First-principles data

Q: What does Stillinger-Weber (force field) give for CdHgS2 in R3m (+1.5% isotropic strain within the (10-10) plane)?
A: The total energy per atom referenced to zero strain is 4.136 meV/atom and the mean biaxial stress (tension positive) is 1.745 GPa.

Task: estimate the r2SCAN+rVV10 result for HfTaS2Te2 in P3m1.
Answer: atomic volume 24.7 A^3/atom

Task: estimate the r2SCAN+SOC result for Ta2TiMoSi4 in Pmm2 (uniaxial strain ε = +0.5% along [010]).
Answer: atomic volume 15.3 A^3/atom

Q: What does MS2 give for MoNb9 in P4/mmm?
A: The N(E) within ~0.2 eV of EF is 1.386 states/eV per atom.

Task: estimate the HSE06 result for BaCa4Te3Se2 in Cm (+1.2% isotropic strain within the (010) plane).
Answer: computed Eg (direct) 2.764 eV, hole effective mass (harmonic mean over directions) 0.388 m₀, total energy per atom referenced to zero strain 2.220 meV/atom and mean biaxial stress (tension positive) 0.912 GPa

Q: What does r2SCAN give for Mg2Ir3Ga in R-3m (lattice parameters set to Mg2Co3Ga values)?
A: The elastic stiffness coefficient c33 is 380.7 GPa, the elastic stiffness coefficient c44 is 66.84 GPa, the Poisson's ratio νH in the Hill approximation is 0.413, the longitudinal sound velocity vl (polycrystalline) is 5.484 km s⁻¹, the polycrystalline shear wave velocity is 2.108 km s⁻¹ and the θD from elastic constants is 295.8 K.

Task: estimate the r2SCAN result for CaCdAs in C2/m (on the lattice of CaZnAs).
Answer: B0 82 GPa

Q: What does SevenNet-l3i5 (machine-learned potential) give for Yb2PdPtSb2 in P-4m2?
A: The shear modulus (VRH average) is 25.50 GPa, the polycrystalline Young's modulus (Hill) is 68.68 GPa, the elastic stiffness coefficient c11 is 109.2 GPa, the elastic stiffness coefficient c12 is 57.22 GPa, the elastic stiffness coefficient c13 is 57.24 GPa and the elastic stiffness coefficient c33 is 109.2 GPa.

Q: What does HSE06 give for Hf2Ti2Cd2AlGa in Pmm2?
A: The formation energy is -0.21 eV atom⁻¹.

Task: estimate the HSE06 result for Fe10CoPd in C2/m.
Answer: net magnetization 2.60 μB/atom

Q: What does PBEsol give for RhCuSn3 in I4mm?
A: The atomic volume is 19.4 A^3/atom.

Q: What does r2SCAN give for BaSrNb4O12 in P2/m (-2.4% isotropic strain within the (100) plane) (remark: doubtful)?
A: The hole effective mass (harmonic mean over directions) is 1.844 m₀.

Task: estimate the PBEsol+DMFT result for Os4IrCoSi2 in P-4m2 (on the lattice of Mo4IrCoSi2).
Answer: computed band gap Eg 0.00 eV

Task: estimate the PBEsol result for FePt3Pd12 in P4/mmm (lattice parameters set to FePt3Ni12 values).
Answer: near-EF spin polarization -3.41 %

Q: What does optB86b-vdW give for Co7Ge in Fm-3m?
A: The N(E) within ~0.2 eV of EF is 1.348 states/eV per atom, the near-EF spin polarization is -71.13 % and the largest on-site spin moment is 1.597 μ_B.

Q: What does vdW-DF give for AlB2N3 in C2/m?
A: The electron effective mass m* is 0.53 m₀.

Task: estimate the PBEsol result for B-Ta2O5 in C2/c (-3% uniaxial strain along [100]).
Answer: electron effective mass m* 1.34 m₀

Q: What does HSE06 give for WNb3S7Te in Pm?
A: The N(E) within ~0.4 eV of EF is 0.377 states/eV per atom.

Task: estimate the SevenNet-l3i5 (machine-learned potential) result for MgCdZn4Se6 in P3m1.
Answer: shear modulus (VRH average) 17.57 GPa, polycrystalline Young's modulus (Hill) 47.22 GPa, elastic stiffness coefficient c11 77.06 GPa, elastic stiffness coefficient c12 37.27 GPa, elastic stiffness coefficient c13 33.72 GPa and elastic stiffness coefficient c33 91.73 GPa

Task: estimate the PBEsol result for Ti2Co3Ga in R-3m.
Answer: formation energy -0.41 eV atom⁻¹

Task: estimate the TPSS result for Pb2P3O10 in Cm.
Answer: N(E) within ~0.4 eV of EF 0.315 states/eV per atom

Q: What does r2SCAN give for Ga2S3 in Cm (uniaxial strain ε = -0.8% along [001])?
A: The electron effective mass m* is 0.35 m₀.

Q: What does r2SCAN give for cubic antiperovskite Ca3SnO (under 1 GPa)?
A: The atomic volume is 22.1 A^3/atom.
Measurements on Ca3SnO (Pm-3m) at ambient pressure find a volume of 22.59 Å³/atom (diffraction).

Q: What does SCAN give for GaAl3N3Sb in P3m1 (remark: doubtful: it includes the strain energy of another functional's geometry)?
A: The formation energy is -1.07 eV atom⁻¹.